First-principles data

crystal & symmetry & system & theory & remark & result & expt. \\
\hline
Ni$_{3}$Fe & Pmmn & - & PBEsol & - & net spin moment 1.13 μB per atom & Ni3Fe (Pm-3m): saturation moment per atom = 1.183 μB (magnetic induction) \\
Hf$_{8}$Co & I4/mmm & - & r2SCAN & - & electronic density of states near the Fermi level (within about 0.2 eV) 1.388 states/eV per atom & - \\
TaAg$_{3}$Al$_{2}$ & P6$_{3}$/mmc & - & EAM (force field) & doubtful: it relaxed to a cell whose proportions differ from the given one's by over 8% & atomic volume 18.0 Å³/atom & - \\
NiPtBi$_{3}$ & P2$_{1}$/m & -0.75% axial strain in the [001] direction & r2SCAN & - & theoretical VBM–CBM gap 0.00 eV & - \\